## Pb4SnTe5 (C2/m), +0.5% biaxial strain in the (100) plane
MACE-MPA-0 (machine-learned potential) results
volume: 35 Å³/atom

## In3GaSe3S, two-dimensional crystal, -2.4% biaxial strain in its plane
DFT (LDA) results
electron effective mass: 0.19 m_e

## MoSe2, sheet, -2% biaxial strain in its plane
GFN1-xTB (tight binding) results
lowest optical phonon at the zone centre (negative if imaginary): 143.8 cm⁻¹

## IrCo2PdSi4 (Pm)
DFT (PBEsol) results
density: 8.535 g/cm³
mean distance to the nearest neighbour: 2.310 Å
lattice constant a: 5.316 Å
lattice constant b: 3.210 Å
lattice constant c: 6.031 Å
β of the conventional cell: 90.85 °

## NbSnSe4, sheet
DFT (LDA) results
formation energy: -0.5 eV/atom

## Nb3CN2 (C2/m), +1.2% uniaxial strain along [001]
PET-MAD-S 1.6 (machine-learned potential) results
volume: 11 Å³/atom

## defect chalcopyrite mercury indium selenide, +1.5% biaxial strain in the (001) plane
DFT (r2SCAN) results
energy relative to the unstrained cell: 1.322 meV/atom
mean in-plane stress, positive in tension: 0.490 GPa

## CoNiSi4 (P4/mmm), -1% biaxial strain in the (001) plane
PET-MAD-S 1.6 (machine-learned potential) results
energy relative to the unstrained cell: 1.926 meV/atom
mean in-plane stress, positive in tension: -2.477 GPa

## In6AlN2As5 (Cm)
PET-OMat-S (machine-learned potential) results
lowest optical phonon at the zone centre (negative if imaginary): 40.16 cm⁻¹

## orthorhombic tridymite (SiO2) (C2221), -0.8% uniaxial strain along [100]
DFT (PBEsol) results
theoretical smallest direct gap: 5.529 eV
lab value: unstrained SiO2 (P42/mnm): optical gap 8.75 eV (single crystal, 290 K, optical absorption threshold)

## Mg3Zn2CdS3Se3 (P31m), +1.2% uniaxial strain along [0001]
HSE06@PBE results
theoretical band gap: 2.8 eV

## MnCr2O4 (manganese(II) chromite) (I4_1md), +1.5% biaxial strain in the (100) plane
rigid-ion Morse (force field) results
remark: doubtful
energy relative to the unstrained cell: 4.206 meV/atom
mean in-plane stress, positive in tension: 4.100 GPa

## Sn2GeSi (Pmm2)
DFT (r2SCAN) results
density of states within about 0.2 eV of the Fermi level: 0.035 states/eV per atom

## Co8Si3Ge (Pm), spins ferromagnetic
DFT (PBEsol) results
magnetic moment: 0.2 μB/atom

## SnGe2SeTe2 (P3m1)
PET-OMAD-S (machine-learned potential) results
shear modulus (Hill average): 25.46 GPa
Young's modulus (Hill average): 62.89 GPa
elastic constant C11: 81.28 GPa
elastic constant C12: 20.33 GPa
elastic constant C13: 27.02 GPa
elastic constant C33: 50.57 GPa

## Ni2AgCuAl2 (Amm2)
EAM (force field) results
remark: doubtful: it relaxed to a cell whose proportions differ from the given one's by over 8%
volume: 17 Å³/atom

## Ti4CN3 (Pm-3m), -0.5% uniaxial strain along [110]
DFT (PBEsol) results
density: 5.421 g/cm³
mean distance to the nearest neighbour: 2.108 Å
shortest distance from C to its first shell of neighbours: 2.108 Å
longest distance from C to its first shell of neighbours: 2.114 Å
mean transverse strain: 0.117 %

## HfSeTe, two-dimensional crystal, +1% biaxial strain in its plane
DFT (PBEsol) results
density of states within about 0.2 eV of the Fermi level: 0.207 states/eV per atom
energy relative to the unstrained cell: 1.023 meV/atom
mean in-plane stress, positive in tension: 0.592 N/m

## PtSSe (C2/m), +1.5% biaxial strain in the (010) plane
optB88-vdW results
energy relative to the unstrained cell: 2.963 meV/atom
mean in-plane stress, positive in tension: 1.558 GPa

## BC2N (Pmm2), +3% uniaxial strain along [010]
GW (G0W0 from PBE) results
theoretical smallest direct gap: 2.814 eV

## Ba2GaTaO6 (P4/mmm), +2.4% biaxial strain in the (100) plane, other dimensions held
MACE-MPA-0 (machine-learned potential) results
remark: without LO-TO splitting
highest zone-center phonon: 644 cm-1

## rutile (titania), +1% uniaxial strain along [100]
DFT (PBEsol) results
static dielectric constant: 495
lab value: unstrained TiO2 (rutile, P42/mnm): static permittivity 100 (ceramic)

## CoCu2Ni (Cm)
DFT (PBEsol) results
volume: 11 Å³/atom

## PbCdI4 (P3m1)
PET-OMAD-S+D3(BJ) (machine-learned potential) results
elastic constant C44: 9.59 GPa
Poisson's ratio (Hill average): 0.314